crystal & symmetry & case & theory & remark & result & expt. \\
\hline
tetragonal InGaS$_2$ & P4/mmm & - & PBE & - & elastic stiffness coefficient c$_{33}$ 107.3 GPa; elastic stiffness coefficient c$_{44}$ 22.72 GPa & - \\
trigonal Ru$_4$Co & P$\bar{3}$m1 & - & LDA (VWN) & - & average DOS within approximately ±0.2 eV of the Fermi level 0.933 states/eV per atom; spin polarization P close to the Fermi level -10.12 %; maximum site-projected spin moment 1.448 μB & - \\
trigonal InAlSb$_2$ & P3m1 & - & LDA & - & effective mass of electrons 0.03 m₀ & - \\
PbMg5S3Se3 & Cm & at 8 GPa & r2SCAN & - & effective mass of electrons 1.03 m₀ & - \\
trigonal In$_2$AuSb$_3$ & P$\bar{3}$m1 & - & SCAN & doubtful: it includes the strain energy of another functional's geometry & formation energy -0.10 eV atom⁻¹ & - \\
O3-NaScO$_2$ & R$\bar{3}$m & +3% biaxial strain parallel to (0001), zero out-of-plane strain & PBEsol & - & min. optical phonon freq. at Γ (imag. as negative) 146.4 1/cm; ⟨ε$_∞$⟩ 3.894; polarization-averaged long-wavelength refractive index 1.973; signed birefringence (n$_ε$ − n$_ω$) -0.300 & - \\
tetragonal gallium(III) antimonide & P4/mmm & under 3 GPa pressure & PBE & - & cell volume per atom 23.5 Å³/atom & - \\
RhCuAl2 & P2/m & - & PBE & - & shear sound speed (polycrystalline) 2.956 km s⁻¹; Debye temperature (elastic) 409.0 K & - \\
WC-type tungsten mononitride & - & -1.5% strain applied along the [11$\bar{2}$0] axis & MACE-MPA-0 (machine-learned potential) & without LO-TO splitting & top zone-centre optical mode 584 1/cm & - \\
L12 TaCo3 & Pm-3m & - & PW91 & - & elastic stiffness coefficient c$_{44}$ 175.9 GPa; Poisson's ratio (Hill) 0.275; polycrystalline longitudinal elastic wave velocity v$_l$ 5.907 km s⁻¹; shear sound speed (polycrystalline) 3.292 km s⁻¹; Debye temperature (elastic) 477.2 K & - \\
wurtzite magnesium monoxide & - & +3% biaxial strain parallel to (11$\bar{2}$0), zero out-of-plane strain & PBE0@PBE & - & calculated direct gap E$_g$,dir 5.515 eV & unstrained MgO (rocksalt, Fm-3m): band gap = 7.77 eV (300 K) \\
B20 cobalt monosilicide & P2$_1$3 & (001)-plane biaxial strain: -1.5% & PBEsol & without LO-TO splitting & top zone-centre optical mode 460 1/cm & unstrained CoSi (B20 cubic, P213): highest zone-centre phonon = 423.4 cm⁻¹ (single crystal, 40 K, inelastic neutron scattering) \\
ScGaO3 & Pm-3m & - & r2SCAN & - & bulk modulus 121 GPa & - \\
hexagonal HfMn$_6$Ga$_6$ & P6/mmm & - & PET-OMat-S (machine-learned potential) & - & cell volume per atom 14.2 Å³/atom & - \\
trigonal Ga$_3$SbAs$_2$ & P3m1 & - & PBEsol & - & G$_{Hill}$ 34.91 GPa; isotropic Young's modulus in the Voigt–Reuss–Hill (VRH) scheme 87.98 GPa; elastic stiffness coefficient c$_{11}$ 110.2 GPa; elastic stiffness coefficient c$_{12}$ 40.72 GPa; elastic stiffness coefficient c$_{13}$ 30.56 GPa; elastic stiffness coefficient c$_{33}$ 126.5 GPa & - \\
trigonal Hf$_2$ZrSe$_4$Te$_2$ & P3m1 & (0001)-plane biaxial strain: -1% & optB88-vdW & - & average DOS within approximately ±0.2 eV of the Fermi level 0.195 states/eV per atom & - \\
Ag3CuAl8 & C222 & +0.8% biaxial strain in the (001) plane & r2SCAN & doubtful & average DOS within approximately ±0.4 eV of the Fermi level 0.302 states/eV per atom; E(ε) − E(0) 1.079 meV per atom & - \\
monoclinic KNaH$_2$Te$_2$ & Pm & +3.6% strain along [010], no Poisson relaxation & PBE & - & directionally averaged hole effective mass (harmonic mean) 0.671 m₀; E(ε) − E(0) 0.539 meV per atom; σ (uniaxial, tension positive) 0.232 GPa & - \\
monoclinic InGaSSe & Pm & +1.5% strain applied along the [100] axis & LDA & - & effective mass of electrons 0.08 m₀ & - \\
LiBiPb2O6 & P4/mmm & - & LDA & doubtful & average DOS within approximately ±0.2 eV of the Fermi level 0.092 states/eV per atom & - \\
Sc$_4$Se$_3$Te$_3$ & - & two-dimensional crystal & revTPSS & - & IP 5.50 eV & - \\
orthorhombic SiCN$_2$H$_5$BrCl$_2$ & Pmm2 & - & rev-vdW-DF2 & - & lattice parameter a 5.459 Å; b lattice parameter 5.729 Å; unit-cell parameter c 5.741 Å; density 2.071 g/cc; mean distance to the closest neighbouring atom 1.509 Å; smallest first-neighbour distance of carbon 1.092 Å & - \\
Fe2PbGeI2 & - & sheet, on the lattice of Al2PbGeI2 & PBE & doubtful & WF 4.17 eV & - \\
MgTiCo6C2 & P4/mmm & +2% uniaxial strain along [100] & r2SCAN & - & E(ε) − E(0) 4.499 meV per atom; σ (uniaxial, tension positive) 6.819 GPa & - \\